Simulation summary

monoclinic B4 Be1 C4 Mg1 (#8) by r2SCANh => calculated E_g 1.03 eV
Ac2Si3O9 (I23) by r2SCAN => calculated E_g 2.01 eV
monoclinic Ca1 Cl2 F8 (#12) by r2SCAN => calculated E_g 3.61 eV
Cu3MgFe8O16 (P-4m2) by r2SCAN+U => calculated E_g 0.70 eV
triclinic Ba1 Hf1 La3 O12 Sc1 Y2 (#1) by r2SCAN => calculated E_g 4.65 eV
orthorhombic Ge1 Pb2 Sn1 Te4 (#74) by HSE06 (remark: without spin-orbit coupling) => calculated E_g 0.36 eV
rock-salt SrSe (#225) by HSE06 => calculated E_g 3.10 eV; vs experiment: optical gap 3.73 eV (NaCl type, 300 K, absorption edge)
rhombohedral C2 Co1 Li1 O6 (#148) by r2SCAN+U => calculated E_g 2.93 eV
rhombohedral Ga2 Mg3 O4 (#166) by r2SCAN => calculated E_g 0.00 eV
WTe2 (P31m) by r2SCAN+rVV10 => calculated E_g 0.00 eV; vs experiment: WTe2 (1T', 6-layer polytype): band gap 0.06 eV (quantum spin Hall monolayer on bilayer graphene/6H-SiC, scanning tunneling spectroscopy)
tetragonal In1 N4 Ta1 Zr1 (#91) by r2SCAN => calculated E_g 1.98 eV
monoclinic Ir1 Ta1 (#11) by r2SCAN => calculated E_g 0.00 eV
ZrTi2C (P3m1) by r2SCAN => calculated E_g 0.00 eV
MnThN3 (Pm-3m) by PBEsol => calculated E_g 0.00 eV
orthorhombic As2 O3 (#33) by HSE06+D3 => calculated E_g 5.07 eV; vs experiment: As2 O3 (phase not stated): band gap 4.0 eV
rhombohedral B2 Ba1 Ge1 O6 (#167) by HSE06 => calculated E_g 6.19 eV
orthorhombic Pt9 Si1 (#63) by r2SCAN => calculated E_g 0.00 eV
tetragonal C2 Mn2 Y1 Zr1 (#115) by r2SCAN+rVV10 => calculated E_g 0.00 eV
trigonal Al1 C3 N1 Si3 (#156) by HSE06 => calculated E_g 3.56 eV
triclinic Ga3 In1 S6 (#1) by r2SCAN+rVV10 => calculated E_g 1.83 eV
monoclinic Cs1 Ni1 O2 (#12) by r2SCAN => calculated E_g 0.74 eV
CoAs (Pnma) by r2SCAN => calculated E_g 0.00 eV; vs experiment: band gap 0 eV (a metal, no gap)
orthorhombic Bi1 Ga1 Mn2 Te4 Zn2 (#31) by HSE06 => calculated E_g 1.44 eV
CuTaO3 (C2/m) by HSE06 => calculated E_g 2.89 eV; vs experiment: CuTaO3 (R-3c): band gap 2.23 eV (powder, diffuse reflectance)
KSr2OsTc2O9 (I4/mmm) by HSE06 => calculated E_g 1.87 eV
orthorhombic Cd1 Te1 (#62) by HSE06 with spin-orbit coupling => calculated E_g 1.37 eV; vs experiment: Cd1 Te1 (F-43m): band gap 1.44 eV (298 K)
tetragonal O4 Os1 Sc1 (#109) by r2SCAN => calculated E_g 0.45 eV
trigonal Fe4 O9 Rh2 (#165) by HSE06 => calculated E_g 2.19 eV
rhombohedral B7 H36 P7 Si6 (#160) by DD-r2SCANH => calculated E_g 7.24 eV
orthorhombic Cu4 O1 (#28) by r2SCAN => calculated E_g 0.00 eV
Sr2PbTe3 (Immm) by HSE06 => calculated E_g 2.20 eV
tetragonal N4 Sc2 Se1 Si2 (#85) by r2SCAN+rVV10 => calculated E_g 2.08 eV